Computed values

Task: estimate the strained cells' stresses (r2SCAN) result for BiO₆PdSb (space group P312, trigonal).
Answer: longitudinal modulus CL as entered in AMSET 236 GPa

Task: estimate the HSE result for As₂Ba₂Ge (space group P2₁/c, monoclinic).
Answer: HSE06 Fermi surface complexity factor for electrons 4.7, effective mass m* of electrons along the axis of smallest mass from the HSE06 hybrid functional 0.28 mₑ, me* (HSE06, heaviest direction) 3.31 mₑ, HSE06 minimum direct CB1–CB2 splitting near the CBM 0.16 eV, assured electron Fermi-surface complexity factor Nv*K* at the HSE06 level 4.7 and assured electron DOS mass mde calculated with the HSE06 hybrid functional 1.60 mₑ

Q: What does HSE give for Bi₈Te₃ (space group R3̄m, rhombohedral)?
A: The calculated E_gap is 0.00 eV.

Q: What does r²SCAN give for PbGe3 (space group P-4m2)?
A: The E_form is 0.17 eV per atom.

Q: What does r2SCAN+rVV10 give for the (311̄) surface of BaCaO₆SrW (space group Cm, monoclinic)?
A: The surface formation energy is 1.34 J/m².

Task: estimate the r²SCAN result for the (211) surface of O₆Sc₂U (space group P4₂/mnm, tetragonal).
Answer: surface formation energy 1.12 J/m²

Q: What does r2SCAN+rVV10 give for Br₆CuTl₃ (space group P2₁/c, monoclinic)?
A: The crystal density is 6.51 g/cm3, the signed distance to the hull of all other phases (positive above) is 22 meV/atom and the cohesive energy is 2.72 eV per atom.

Q: What does r2SCAN+U give for B₃Li₂Mn₃O₉ (space group P1, triclinic)?
A: The maximum atomic magnetic moment μ_max is 4.05 Bohr magnetons, the net magnetization is 0.00 T and the energy of the lowest non-ferromagnetic order relative to the ferromagnetic state is -16 meV per magnetic atom.

Q: What does r²SCAN give for the (211) surface of Fe₇Ir (space group Im3̄m, cubic)?
A: The surface formation energy is 2.63 J/m².

Task: estimate the r²SCAN result for defect chalcopyrite mercury thiogallate.
Answer: total (electronic + ionic) dielectric constant 11.2

Task: estimate the phonons alone in r2SCAN, at 300 K result for C₂HfNb (space group R3̄m, rhombohedral).
Answer: r2SCAN electron mean free path at 300 K 5.2 nm

Task: estimate the r²SCAN result for AlCo₃Mg₂S₈ (space group R3̄m, rhombohedral).
Answer: net magnetic moment μ 0.00 μB per atom

Q: What does HSE06+D3 give for OSb₂Se₂ (space group C2/m, monoclinic)?
A: The calculated minimum direct energy gap is 1.31 eV, the calculated band-gap energy (incl. SOC) is 1.19 eV, the crystal density is 6.26 g/cm3 and the signed distance to the hull of all other phases (positive above) is 8 meV/atom.

Task: estimate the GGA-PBEsol result for Y4BS3 (space group Cmmm).
Answer: shear modulus G 63 GPa and elastic modulus (E) 155 GPa

Q: What does r²SCAN give for Nb₈O₁₄Pb (space group Pbam, orthorhombic)?
A: The net magnetic moment μ is 0.00 μB per atom.

Task: estimate the Meep, on r2SCAN+rVV10 result for HgTiS2 (space group R-3m).
Answer: WGP extinction ratio at 365 nm 11.3 dB and wire-grid polarizer transmittance at 365 nm 70 %

Q: What does r2SCANh give for indium gallium zinc oxide (space group R3m, rhombohedral)?
A: The calculated minimum direct energy gap is 2.73 eV, the calculated band-gap energy (incl. SOC) is 2.71 eV, the crystal density is 6.45 g/cm3 and the signed distance to the hull of all other phases (positive above) is 22 meV/atom.
In the lab, ZnInGaO4 (R-3m) shows a band gap of 3.5 eV (single crystal) and a band gap of 3.27 eV (powder, optical gap). In the lab, ZnInGaO4 (amorphous) shows a density of 5.9 g/cm³ (film, X-ray reflectivity).

Task: estimate the r2SCAN+U result for MnPt3O6 (space group Cmmm).
Answer: atomic volume 11.4 Å³ per atom

Task: estimate the DD-RSH-CAM result for Al₂O₇Si₂ (space group C2/c, monoclinic).
Answer: calculated DD-RSH-CAM minimum direct gap minus fundamental gap 0.00 eV

Task: estimate the r²SCAN result for Ca₃GdTe₄ (space group R3̄m, rhombohedral).
Answer: maximum atomic magnetic moment μ_max 7.15 Bohr magnetons, net magnetization 0.00 T, magnitude of the spin polarization at the Fermi level 0.00 % and energy of the lowest non-ferromagnetic order relative to the ferromagnetic state -11 meV per magnetic atom

Q: What does r²SCAN give for Mo₂Ni₃P (space group P6₃/mmc, hexagonal)?
A: The atomic volume is 11.8 Å³ per atom.

Q: What does r²SCAN give for Sr2Pt6Zn3 (space group R-3c)?
A: The net magnetic moment μ is 0.00 μB per atom.

Q: What does r²SCAN give for Mg3In2S6 (space group C2/m)?
A: The shear modulus G is 42 GPa and the elastic modulus (E) is 103 GPa.

Task: estimate the Eliashberg theory (on r2SCAN's linear response, with PBEsol's spin-orbit correction) result for HfN₄Y₅ (space group C2/m, monoclinic).
Answer: r2SCAN electronic specific heat coefficient γ, including any spin-orbit correction 8.86 mJ/(mol K²), superconducting transition temperature from anisotropic Eliashberg theory in r2SCAN, including any correction for spin-orbit coupling 0.0 K, electron-phonon coupling strength 0.28, Tc (isotropic Migdal–Eliashberg) 0.0 K, λ⟨ω²⟩ (r2SCAN, with any SOC correction) 317 meV² and ω_log (r2SCAN, with any SOC correction) 25.8 meV